DFT results

We ran HSE06 on AgLa4O7 (P-1) (remark: the magnetic order is undecided) and found that its net magnetic moment μ is 0.00 Bohr magnetons per atom.
When KLiO (I4/mmm) is calculated with r²SCAN+rVV10, the modulus of rigidity is 9 GPa and the elastic modulus is 26 GPa.
We ran r²SCAN+rVV10 on a (103)-oriented surface of Al2CuV (P4/mmm) and found that its surface energy σ is 1.77 J/m2.
We ran r²SCAN+rVV10 on AgTa2Te4 (Pm) and found that its lowest formation energy of an AB + BA antisite defect pair is 2.37 eV.
When a (001)-oriented surface of Ge2IrY2 (C2/m) is calculated with r2SCAN, the surface energy σ is 1.14 J/m2.
We ran HSE06 on Ge2O6Sn (C2/c) and found that its net magnetic moment μ is 0.00 Bohr magnetons per atom.
When GeS4Si (I-4) is calculated with a calculation of effective masses (r²SCAN on HSE06's structure, without spin-orbit coupling), the DOS effective mass of electrons mde is 1.25 m0, the hole density-of-states effective mass is 3.78 m0, the average hole effective mass is 1.61 m0, the minimum energy separation to the next conduction band for states near the CBM is 1.05 eV, the electron effective mass in the lightest direction is 0.64 m0 and the heaviest principal electron mass is 1.82 m0.
When a (110)-oriented surface of Ir4Sc5Si10 (P4/mbm) (alternate slab termination) is calculated with r2SCAN, the surface energy σ is 1.56 J/m2.
When KCu2NbSe4 (Ama2) is calculated with r2SCAN, the ρ is 4.57 g/cc, the E_hull (compound itself excluded from the hull) is -2 meV per atom and the crystal binding energy relative to isolated atoms is 4.02 eV/atom.
When Ge2Na4Se5 (P-1) is calculated with HSE06, the calculated bandgap is 2.71 eV.
When a (10-11)-oriented surface of AlB2-type scandium diboride (P6/mmm) is calculated with r2SCAN (remark: on (10−11), C next to Sc, H to B and Sc), the r2SCAN activation energy for dissociation of adsorbed CH4 is 0.76 eV, the DFT-r2SCAN reaction barrier for CH4 dissociation starting from the free molecule and clean surface is 0.607 eV, the r²SCAN co-adsorption energy of adjacent CH4 fragments is -0.04 eV and the r²SCAN transition state energy for dissociative chemisorption of CH4 is 0.61 eV.
When BNi5Si (P4/mmm) is calculated with r2SCAN, the elongation of the equilibrium crystal habit is 1, the degree of flatness of the equilibrium particle shape is 1.04, the fractional area of the dominant set of symmetry-equivalent faces on the Wulff polyhedron is 30 %, the Wulff-averaged surface energy is 2.383 J/m2, the formation energy of a 5 nm nanoparticle is -0.160 eV/atom and the sphericity of the Wulff shape is 0.96.
When a (001)-oriented surface of AlSb3Sr3 (Cmce) is calculated with r²SCAN+rVV10, the IP is 3.72 eV.
We ran RPBE on a (0001)-oriented surface of Co4MgTi3 (R-3m) (remark: on the Co side of (0001), N next to Co and Ti, H to Ti) and found that its dissociation barrier of adsorbed NH3 (RPBE) is 0.44 eV and its NH3 dissociation TS energy (RPBE) is -0.139 eV.
We ran r²SCAN+rVV10 on Au2Se4SiSr (I222) and found that its net magnetic moment μ is 0.00 Bohr magnetons per atom.
When Ba24Bi15O64Ta (R3m) is calculated with HSE06, the calculated bandgap is 3.02 eV.
When neutral Va_{Se} in HgMgSe4Zn2 (I-4) (under selenium-rich conditions) is calculated with r²SCAN+rVV10, the formation enthalpy is 2.53 eV.
We ran r2SCAN on strontium trisulfide (Pc) and found that its net magnetic moment μ is 0.00 Bohr magnetons per atom.
When ZrGe2O6 (Pbcn) is calculated with HSE06, the calculated smallest direct gap is 4.87 eV.
When a (310)-oriented surface of Pd5S2 (C2/c) is calculated with r2SCAN (remark: perhaps lowered by a distortion), the surface energy σ is 0.71 J/m2.
We ran HSE06 on CuS2Sc (P3m1) and found that its calculated smallest direct gap is 2.67 eV. Experiment gives it a smallest direct gap of 2.3 eV (optical absorption).
We ran r²SCAN+rVV10 on a (210)-oriented surface of cubic zirconium oxysulfide and found that its surface energy σ is 1.30 J/m2.
When a (10-10)-oriented surface of BaPt (P63/mmc) is calculated with RPBE, the E_ads(H) from RPBE is -0.283 eV, the RPBE Ead(CO) is -1.58 eV and the relative adsorption energy Ead(H) − Ead(CO) at the RPBE level is 1.30 eV.
We ran r²SCAN+rVV10 on a (210)-oriented surface of pyrite-type ruthenium diselenide and found that its surface energy σ is 1.61 J/m2.
When BiO6VZn2 (P-1) is calculated with r2SCAN, the self-trapped hole (STH) level above Ev is 1.29 eV and the STH binding energy is 0.449 eV.
When Ga2SSe (R3m) is calculated with r²SCAN+rVV10, the heat of formation is -0.71 eV/atom.
When sodium molybdate (Fd-3m) (gap: G0W0) is calculated with the Bethe-Salpeter equation (on r²SCAN's bands), the S1 exciton binding energy (BSE) is 2.932 eV, the E(first bright exciton) − E(S1) is 276 meV, the energy spacing from the lowest singlet exciton (S1) to the first nondark one is 276 meV, the total oscillator strength density of the lowest-lying bright exciton is 0.85 per nm³, the lowest bright exciton oscillator strength for optimally polarised light is 0.9 per nm³ and the energy of the lowest singlet exciton relative to the lowest triplet is 493.1 meV.
When Y4BS3 (Cmmm) is calculated with r²SCAN+rVV10, the modulus of rigidity is 65 GPa and the elastic modulus is 159 GPa.
We ran r2SCAN on Ca6O8Si (Fm-3m) and found that its net magnetic moment μ is 0.00 Bohr magnetons per atom.
We ran r2SCAN on InLaO (P4/nmm) and found that its volume per atom is 23.9 Å^3/atom.
We ran r2SCAN on LaNi3Rh2 (Cmmm) and found that its heat of formation is -0.33 eV/atom.
When a (001)-oriented surface of CuNb5 (P4/mmm) is calculated with r2SCAN, the surface energy σ is 2.16 J/m2.